First-principles data

TiNi3Pt [Cm]
functional: r2SCAN+rVV10
cell volume per atom: 12.2 Å^3/atom

BaHgSe2 [Amm2], -1% uniaxial strain along [100]
functional: r²SCAN
cell volume per atom: 31.7 Å^3/atom
measured: unstrained BaHgSe2 (Pmc21): volume = 30.76 Å³/atom (153 K, diffraction)

K2NaLiSSe [Pmm2], -0.5% biaxial strain parallel to (100)
functional: r²SCAN
cell volume per atom: 25.2 Å^3/atom

TaCu [P4/mmm]
functional: OFR2
cell volume per atom: 14.6 Å^3/atom

Zn5SSe3Te [R3m]
functional: DFT-LDA
cell volume per atom: 22.6 Å^3/atom

CoNbO3 [R-3]
functional: revPBE0
cell volume per atom: 11.3 Å^3/atom

Cr3Si-type V3As
functional: MACE-MPA-0 (machine-learned potential)
cell volume per atom: 13.0 Å^3/atom

Ag3Au3O4 [R-3m]
functional: r²SCAN
cell volume per atom: 16.5 Å^3/atom

LuMn2Sb2 [P-3m1]
functional: GGA-PBEsol
remark: doubtful
cell volume per atom: 22.1 Å^3/atom

CuAu-ordered AlGaN2 [P-4m2], SL with (m, n) = (1, 1)
functional: r²SCAN
cell volume per atom: 10.9 Å^3/atom

CdGa4Sb4Se [R3m]
functional: MS0
cell volume per atom: 28.9 Å^3/atom

Sr2ZrO3F2 [P4/nmm]
functional: GGA-PBEsol
cell volume per atom: 15.3 Å^3/atom

La4Ag3Zn [P4/mmm], 8 GPa
functional: WC
cell volume per atom: 23.1 Å^3/atom

Na2Se [P-3m1]
functional: HSE03
cell volume per atom: 31.6 Å^3/atom
measured: Na2Se (Fm-3m): volume = 26.31 Å³/atom (diffraction)

HfPbSe3Te [P3m1]
functional: HSE06+D3(BJ)
cell volume per atom: 26.0 Å^3/atom

Zn3Al [I4/mmm]
functional: GGA-PBEsol
cell volume per atom: 14.8 Å^3/atom